Q: What does r2SCAN+rVV10 give for a disordered solid solution of CuAl0.75Ga0.25Te2 (I-42d, tetragonal)?
A: The V/N is 27.0 Å³ per atom.

Q: What does DFT (r2SCAN) give for monoclinic Pd5S2 (20-1) (C2/c, monoclinic) (terminated by S over Pd)?
A: The surface energy σ is 0.73 J/m².

In the lab, Y3Ir (Pnma) shows a band gap of 0 eV (metallic, no gap).
Task: estimate the DFT (r2SCAN) result for orthorhombic Y3Ir (Pnma, orthorhombic).
Answer: theoretical band-gap energy (incl. SOC) 0.00 eV

Task: estimate the r2SCAN with HSE06 band edges result for a Cu dopant on a Mg site in orthorhombic MgSeO3 (Pnma, orthorhombic) (defect formation energy minimized over growth conditions).
Answer: formation energy for EF in the middle of the band gap 0.49 eV

Q: What does hybrid DFT (HSE06) give for monoclinic Ti(H2PO4)(PO4) (P2_1/c, monoclinic)?
A: The theoretical Eg (1L) is 4.62 eV.

Task: estimate the DFT (r2SCAN) result for hexagonal Pd3B (10-11) (P6_322, hexagonal) (terminated by Pd over Pd and Pd).
Answer: workfunction 4.47 eV

Q: What does r2SCAN+rVV10 with HSE06 band edges give for H in an interstitial position in orthorhombic InGaS3 (Cmc2_1, orthorhombic) (defect formation energy minimized over growth conditions)?
A: The formation energy (charge +1, Fermi level at VBM) is -0.55 eV and the formation energy (charge -1, Fermi level at VBM) is 4.29 eV.

Q: What does DFT (r2SCAN) give for hexagonal ScZrIn (10-10) (P6_3/mmc, hexagonal) (terminated by ScIn over 2 Zr)?
A: The workfunction is 3.65 eV.